Calculated properties

DFT-HSE06 gives Cr(SO4)F (C2/c) a volume per atom of 11.7 Å3/atom. DFT-r2SCAN gives Ti2Ta3C4O (R-3m) a volume per atom of 10.7 Å3/atom. r²SCAN+rVV10 predicts that KNbS2 (P-6m2) has a volume per atom of 19.8 Å3/atom. In the lab, KNbS2 (P63/mmc) shows a volume of 19.65 Å³/atom (diffraction). DFT-r2SCAN predicts that Fe6GeSb4Ta5 (No. 1) has a volume per atom of 16.3 Å3/atom. r²SCAN+U predicts that manganese difluoride (No. 29) has a volume per atom of 11.8 Å3/atom. In the lab, MnF2 (P42/mnm) shows a volume of 13.10 Å³/atom (diffraction). HSEsol gives Ba3GaN3 (P21/c) a volume per atom of 19.2 Å3/atom. r²SCAN+U predicts that Cr2O12Si3Sr3 (No. 230) has a volume per atom of 11.7 Å3/atom. DFT-HSE06 predicts that Al4As4GeSi (No. 160) has a volume per atom of 22.7 Å3/atom. DFT-r2SCAN gives AlC3Nb2W2 (No. 194) a volume per atom of 12.5 Å3/atom. r²SCAN+rVV10 predicts that FeHf4S8 (No. 216) has a volume per atom of 21.0 Å3/atom. r²SCAN+rVV10 gives As4In6Rb2Se (No. 42) a volume per atom of 30.2 Å3/atom. DFT-r2SCAN gives BaO8Si2Sr3 (No. 2) a volume per atom of 14.4 Å3/atom.